Calculated properties

According to r²SCAN+U, monoclinic Sr2NiPaO6 (#12) has an electron effective mass of 0.70 mₑ.
At the r²SCAN level, YCoSn2 (P-1) shows a distance between the nearest cobalt and tin atoms of 2.46 Å and a distance between the nearest yttrium and tin atoms of 3.16 Å.
At the r²SCAN level, PaPd6Tl (P4/mmm) shows a volume-normalized absorption cross section of a small nanosphere in water (400–700 nm) of 11 μm²/μm³ and a volume-normalized absorption cross section of a small nanosphere in water (700–1350 nm) of 2.9 μm²/μm³.
At the r²SCAN level, hexagonal La5Sn3Br (#193) shows a total spin magnetization with SOC of 1.98 μB per formula unit.
At the r²SCAN level, Fe2Se3 (C2/m) shows a single-crystal elastic constant C46 of -2.5 GPa.
According to r²SCAN+U, monoclinic Ba2MnNbO6 (#15) has a ΔHf of -3.00 eV/atom.
At the r²SCAN level, YWN3 (R3c) shows a calculated direct band gap with SOC of 1.80 eV.
At the r²SCAN level, rhombohedral LaTi2Zn9 (#166) shows a ΔHf of -0.29 eV/atom.
According to r²SCAN, orthorhombic Ir5Ga (#65) has a cell volume per atom of 14.2 Å3/atom.
At the r²SCAN level, tetragonal ordered FeGa0.5Al0.5 (#139) shows a Fe 3d projected DOS at the Fermi level (states/eV per Fe atom) of 0.54, a Ga 4s projected DOS at the Fermi level (states/eV per Ga atom) of 0.010, a Ga 4p projected DOS at the Fermi level (states/eV per Ga atom) of 0.14 and an Al 3p projected DOS at the Fermi level (states/eV per Al atom) of 0.14.
According to r²SCAN, Ba(O2)2 (C2) has a pressure coefficient of the band gap dE_g/dP of -26.7 meV/GPa, a calculated change in band gap per unit volumetric strain of 0.96 eV, a calculated dE_g^dir/d ln V of 1.33 eV, a d(log moment)/d(log volume) of 0.20 and an incompressibility K of 35.9 GPa.
According to r²SCAN+rVV10, orthorhombic Rb2TiVS4 (#70) has a valence-band effective DOS at 300 K of 1.4e+20 cm⁻³, a separation of the two highest valence bands in the VBM spin channel of 0.00 eV and an energy offset to the valence-band maximum of the other spin channel of 2.08 eV.
According to r²SCAN, tetragonal CrMn2NiN (#115) has a cell volume per atom of 11.7 Å3/atom.
At the r²SCAN level, tetragonal Ca2CuAl4Ge2 (#139) shows a cell volume per atom of 19.4 Å3/atom.
According to r²SCAN, WMn2B (Cmcm) has a worst-axis ρ0λ of 30.0 ×10⁻¹⁶ Ω m².
At the r²SCAN level, orthorhombic Ni3RhZn4 (#47) shows an imaginary dielectric function ε2 (interband only) at 0.5 eV of 34, an imaginary dielectric function ε2 (interband only) at 0.75 eV of 31, an imaginary dielectric function ε2 (interband only) at 1 eV of 32, an imaginary dielectric function ε2 (interband only) at 1.25 eV of 28, an imaginary dielectric function ε2 (interband only) at 1.5 eV of 25 and an imaginary dielectric function ε2 (interband only) at 2 eV of 18.
According to r²SCAN+rVV10 shifted to the HSE06 gap, trigonal Cs3Ge2Br9 (#156) has a refractive index at 589 nm (E ⊥ c) of 1.57 and a refractive index n in the crystallographic c direction at λ = 589 nm of 1.31.
According to r²SCAN+rVV10, CsAg2OsBr8 (P-1) has a magnitude of the Os spin magnetic moment with spin-orbit coupling of 1.25 μ_B.
At the r²SCAN level, Ca2PaRh2 (C2/c) shows a distance between the nearest protactinium and rhodium atoms of 2.47 Å and a distance between the nearest calcium and rhodium atoms of 3.07 Å.
According to r²SCAN, RhAuAl2 (P4/mmm) has a bare plasma frequency ωpl of 6.91 eV, a root mean square (RMS) electron velocity on the Fermi surface of 8.82 ×10⁵ m/s, a ρ0λ product of 9.98 ×10⁻¹⁶ Ω m², a minimum plasma energy ħω_p of 6.53 eV, an ωp,max of 7.61 eV and a resistivity–mean free path product along the best axis of 7.75 ×10⁻¹⁶ Ω m².
According to r²SCAN, La2Pt5Ge (Cm) has a lightness (L*) of 77, an a* (CIELAB colour) of 1, a colour coordinate b* of 4 and a C* value in CIELAB color space of 4.
According to r²SCAN, tetragonal Mn3AsN (#140) has a magnitude of the N quadrupole coupling constant of 0.311 MHz and a highest N NQR frequency of 0.269 MHz.
According to HSE, monoclinic Ag4ZnPd3O8 (#12) has a calculated Eg of 0.00 eV.
According to r²SCAN, cubic TiWCr2 (#225) has a volume-normalized absorption cross section of a small nanosphere in water (400–700 nm) of 7.1 μm²/μm³ and a volume-normalized absorption cross section of a small nanosphere in water (700–1350 nm) of 5.7 μm²/μm³.
Experimentally, WTe2 (Pmn21) has a Debye temperature of 134 K (from the heat capacity). According to r²SCAN+rVV10, 1T'-WTe2 (P21/m) (remark: metallic, and in good metals electrons carry most of the heat) has a B/G ratio of 2.27, a longitudinal wave velocity of 2.70 km s⁻¹, a transverse sound velocity of 1.42 km s⁻¹, a Debye sound velocity vD of 1.59 km s⁻¹, a Debye characteristic temperature of 159 K and a glass limit of κ_lat of 0.35 W m-1 K-1.
At the r²SCAN level, orthorhombic SrMgAu2Ge (#44) shows a ΔHf of -0.61 eV/atom.
At the r²SCAN level, Ir-193 Moessbauer spectrometry of rhombohedral K4Rh3IrO8 (#166) shows an Ir isomer shift relative to Ir metal of -1.49 mm/s.
At the r²SCAN level, La5YIn3 (P63/mcm) shows a lanthanum 5d occupation number per atom of 2.2, a normalized first moment of the occupied La 5d projected density of states about EF of -1.29 eV, a lanthanum 4f occupation number per atom of 0.1, a normalized first moment of the occupied La 4f projected density of states about EF of -0.83 eV, an yttrium 4d occupation number per atom of 1.7 and a normalized first moment of the occupied Y 4d projected density of states about EF of -1.48 eV.
According to r²SCAN+rVV10, monoclinic CsRb2K3Cl6 (#12) has a zz component of the Cs electric-field-gradient tensor in its principal axis system of -3.77 ×10²¹ V/m², a cesium electric field gradient (EFG) asymmetry parameter of 0.67, a magnitude of the Cs quadrupole coupling constant of 0.313 MHz, a highest Cs NQR frequency of 0.064 MHz, a zz component of the Rb electric-field-gradient tensor in its principal axis system of -1.77 ×10²¹ V/m² and a rubidium electric field gradient (EFG) asymmetry parameter of 0.29.
At the r²SCAN+U level, triclinic ZnFeSn2O6 (#1) shows a B/G ratio of 3.13, a longitudinal wave velocity of 5.93 km s⁻¹, a transverse sound velocity of 2.81 km s⁻¹, a Debye sound velocity vD of 3.16 km s⁻¹, a Debye characteristic temperature of 416 K and a glass limit of κ_lat of 1.3 W m-1 K-1.
At the r²SCAN+rVV10 level, monoclinic PNH2F2 (#14) shows a splitting of the top two valence bands of 0.00 eV.
At the r²SCAN level, CaAu2Zn3 (C2/m) shows a mean Bader charge on calcium atoms of 1.47 e, a mean Bader charge on gold atoms of -1.15 e and a mean Bader charge on zinc atoms of 0.28 e.